Computed values

| Crystal | Space group | System | Theory | Result | measured |
|---|---|---|---|---|---|
| Li4O22PoTa7 | R3, no. 146 | - | r²SCANh | formation energy -2.75 eV atom⁻¹ | - |
| GePt31S32 | Imm2, no. 44 | - | a learned potential, harmonic, on a structure that the potential relaxed and DFT didn't | lowest zone-center optical phonon frequency (MLIP, imaginary shown as negative) 39 cm^-1; MLIP highest zone-center phonon frequency without the non-analytical correction 483 cm^-1; phonon ω_min over cell-doubling q (ML potential, < 0 if imaginary) 23 cm^-1; frequency of the most unstable phonon mode with a machine-learned interatomic potential (negative, or 0 if all modes are stable) 0 cm^-1; highest phonon wavenumber calculated with a machine-learning force field 483 cm^-1; average vibrational frequency calculated with a machine-learned force field 256 cm^-1 | - |
| Au9N16Ti24 | Cm, no. 8 | - | r2SCAN | compression modulus 199 GPa | - |
| La2O7Pt2 | Fd-3m, no. 227 | nitrogen at the oxygen position | the study of a defect (r²SCAN, along one configuration coordinate) | room-temperature spectral width of the acceptor emission 0.38 eV; Huang-Rhys factor of the defect 7.1 | - |
| Bi3O2S3 | I4/mmm | - | r²SCAN+D4 | cell volume per atom 20.6 Å3/atom | volume 20.31 Å³/atom (diffraction) |
| O22Te8Zr3 | P-1, no. 2 | - | HSE06 | theoretical direct band gap 3.03 eV; theoretical SOC-corrected band gap 2.85 eV | - |
| Ca5Li8MgN12Si4 | C2/m, no. 12 | - | HSE06 | theoretical bandgap 3.93 eV | - |
| CsGdOs4Si2As2 | P4/mmm | - | r2SCAN | theoretical bandgap 0.00 eV | - |
| Lu2MoO6 | C2/c | neutral O vacancy, O-rich | r2SCAN | energy of formation 4.37 eV | - |
| MnAs | Fm-3m | - | r2SCAN | E_compound − E_competing phases 49 meV atom⁻¹; DOS at EF 0.30 per eV per atom | - |
| BBe4C3NSi3 | P6_3mc, no. 186 | - | HSE06 with spin-orbit coupling | difference between the direct and fundamental band gaps (HSE06+SOC) 2.27 eV; spin–orbit lowering of the HSE06 gap Eg 0.01 eV | - |
| Bi3Ca5 | P6_3/mcm, no. 193 | face: (0 0 1) | a learned potential, on slabs that it relaxed and DFT didn't | area-weighted surface energy of the Wulff shape (MLIP-relaxed slabs, no DFT relaxation) 0.67 J m⁻²; surface area share of the dominant form in the equilibrium morphology (slabs relaxed by ML potential, not DFT) 38 %; flatness of the Wulff polyhedron based on surface slabs relaxed only with a machine-learned force field 1.41; elongation of the Wulff polyhedron based on surface slabs relaxed by a machine-learned force field instead of DFT 1; equilibrium morphology sphericity (slabs optimised by ML potential, not by DFT) 0.95; relative area of the {001} form in the equilibrium morphology (slabs optimised with a machine-learning force field, not by DFT) 5 % | - |